DFT results

Bi2O2Se (I4/mmm) | r2SCAN, averaged at 300 K, over all directions | avg. mh*: 0.68 mₑ [experiment: hole mass 0.3 m_e (single crystal, transverse, ARPES)]
tetragonal Ge₃LaOs(100) (I4mm) | RPBE | DFT-RPBE adsorption energy E_ads of H: -0.539 eV | RPBE-calculated adsorption energy E_ads for CO: -2.11 eV | difference in adsorption energy (H minus CO) calculated with the RPBE functional: 1.57 eV
rhombohedral InScSe₂ (R3̄m) | the study of doping limits (r2SCAN, against HSE06's band edges) | CBM energy minus n-type Fermi-level pinning energy: 0.90 eV | p-type doping limit relative to the valence band maximum: -0.91 eV
LaLuO3 (Pnma) | HSE06 with spin-orbit coupling where it matters, over all directions | conduction-band effective mass: 2.42 mₑ
orthorhombic ordered In₀.₅Ga₀.₅N (Pmc2₁) | r²SCAN | electronic dielectric permittivity εel (r2SCAN meta-GGA): 6.72
triclinic Ir₁₇La₂₇Ru(011̄) (P1) | r²SCAN | surface energy γ: 0.77 J m-2
cubic Hf₃NbO (Pm3̄m) | r2SCAN+rVV10 | bulk elastic modulus: 166 GPa
PaAs (Fm-3m), (100) surface | r²SCAN | E_vac − EF: 3.18 eV
triclinic MgO₆V₃ (P1) | r2SCAN+U | calculated density: 4.05 g cm⁻³ | ΔE vs. competing phases: 95 meV atom⁻¹
tetragonal NdNi₂Sn₂(001) (P4/nmm), no spin | r²SCAN | surface energy γ: 1.29 J m-2
CaPt3 (Pm-3m), (210) surface | r²SCAN | E_vac − EF: 3.93 eV
rhombohedral Li₃S₈Sc₅ (R3̄m) | r²SCAN | modulus of elasticity in shear: 53 GPa | Young's modulus of elasticity: 129 GPa
AsGa(110) | r2SCAN+rVV10 | semi-local DFT electron affinity (EA): 3.92 eV | ionisation energy I at the semilocal level: 5.11 eV [experiment: electron affinity 4.07 eV (single crystal, (110) face, photoelectric threshold minus gap), ionisation energy 5.5 eV (zinc blende, single crystal, (110) face, cleaved in UHV)]
monoclinic CdSe₃Zn₂(010) (Cc) | RPBE (remark: relaxed again to a volume 9% larger than its try's) | DFT-RPBE adsorption energy E_ads of H: 1.43 eV
cubic HgMg₂₆Se₂₇ (Fm3̄m) | r2SCANh | calculated bandgap energy: 2.28 eV
Ru5In2Ga9 (I4/mmm) | r²SCAN | modulus of elasticity in shear: 49 GPa | Young's modulus of elasticity: 130 GPa